We ran GGA-PBE on magnesium germanium nitride (MgGeN2) (R-3m) and found that its V/N is 9.7 Å3/atom.
In the lab, ZrC (Fm-3m) at ambient pressure shows a volume of 12.98 Å³/atom (298 K, diffraction). When B1 zirconium(IV) carbide (at 6 GPa) is calculated with r²SCAN, the V/N is 12.8 Å3/atom.
Measurements on unstrained BaMg2Sb2 (P-3m1) find a volume of 31.92 Å³/atom (diffraction). When BaMg2Sb2 (P-3m1) (+1.6% biaxial strain in the (0001) plane) is calculated with PET-OMAD-S+D3(BJ) (machine-learned potential), the V/N is 30.7 Å3/atom.
In the lab, unstrained Sn (I41/amd) shows a volume of 27.06 Å³/atom (298 K, diffraction). We ran GFN1-xTB (tight binding) on beta-elemental tin (I41/amd) (+1% biaxial strain in the (001) plane) and found that its V/N is 22.6 Å3/atom.
When unstrained YZn (Pm-3m) is measured, the volume is 22.56 Å³/atom (diffraction). When CsCl-type YZn (+1.5% uniaxial strain along [001]) is calculated with MACE-MPA-0 (machine-learned potential), the V/N is 23.0 Å3/atom.
When ordered Sc0.25In0.5Al0.25N (Cmmm) is calculated with PET-OMAD-S (machine-learned potential), the V/N is 11.2 Å3/atom.
When ordered In0.5Al0.5P (P-4m2) is calculated with LDA, the V/N is 22.3 Å3/atom.
When ZrB2 (P6/mmm) is measured, the volume is 10.18 Å³/atom (diffraction). We ran CHGNet 0.3.0 (machine-learned potential) on AlB2-type zirconium boride and found that its V/N is 10.3 Å3/atom.
We ran GGA-PBEsol on InBN2 (P-4m2) and found that its V/N is 9.9 Å3/atom.
When antiperovskite CdCNi3 (Pm-3m) is calculated with GGA-PBEsol, the V/N is 11.0 Å3/atom.
Experiment gives Hf (P63/mmc) a volume of 22.35 Å³/atom (diffraction). When hcp hafnium metal is calculated with GGA-PBE, the V/N is 22.6 Å3/atom.
When IrPd3 (Pm-3m) is calculated with GGA-PBEsol, the V/N is 14.3 Å3/atom.
We ran GGA-PBEsol on ordered In0.5Ga0.5N (P3m1) (-3% biaxial strain in the (0001) plane) and found that its V/N is 12.8 Å3/atom.
Experiment gives Li (Fm-3m) a volume of 21.35 Å³/atom (diffraction). We ran r²SCAN on Li (Fm-3m) and found that its V/N is 21.0 Å3/atom.
When Ti3Ga (P63/mmc) is measured, the volume is 16.54 Å³/atom (diffraction). When D019 Ti3Ga (P63/mmc) is calculated with GGA-PBEsol, the V/N is 15.7 Å3/atom.
We ran GGA-PBEsol on SrGaGeH (P3m1) and found that its V/N is 18.6 Å3/atom.
Measurements on VH2 (Fm-3m) find a volume of 6.49 Å³/atom (diffraction). When γ-VH2 (Fm-3m) is calculated with revPBE, the V/N is 6.4 Å3/atom.
As measured, HfN (Fm-3m) at ambient pressure has a volume of 11.53 Å³/atom (diffraction). When rock-salt HfN (Fm-3m) (at 10 GPa) is calculated with PET-OMat-S (machine-learned potential), the V/N is 11.2 Å3/atom.
In experiments on TiH2 (Fm-3m) at ambient pressure, the volume is 7.25 Å³/atom (diffraction). We ran MACE-MPA-0 (machine-learned potential) on δ-TiH2 (Fm-3m) (at 1.5 GPa) and found that its V/N is 7.0 Å3/atom.
We ran PET-MAD-S 1.6 (machine-learned potential) on HfAl2 (P6/mmm) and found that its V/N is 17.4 Å3/atom.
When unstrained K2PdBr4 (P4/mmm) is measured, the volume is 33.79 Å³/atom (diffraction). When dipotassium tetrabromopalladate (K2PdBr4) (P4/mmm) (+2% uniaxial strain along [001]) is calculated with GGA-PBEsol, the V/N is 33.5 Å3/atom.
In the lab, ZnSe (F-43m) at ambient pressure shows a volume of 22.76 Å³/atom (diffraction). When zinc-blende ZnSe (F-43m) (at 2 GPa) is calculated with LDA, the V/N is 20.9 Å3/atom.
In experiments on CsI (Pm-3m), the volume is 47.62 Å³/atom (diffraction). When rock-salt caesium iodide is calculated with PET-OMAD-S (machine-learned potential), the V/N is 55.5 Å3/atom.
When RbCl (Fm-3m) is measured, the volume is 35.60 Å³/atom (diffraction). We ran PET-OMAD-S (machine-learned potential) on rubidium chloride (RbCl) (Pm-3m) and found that its V/N is 29.4 Å3/atom.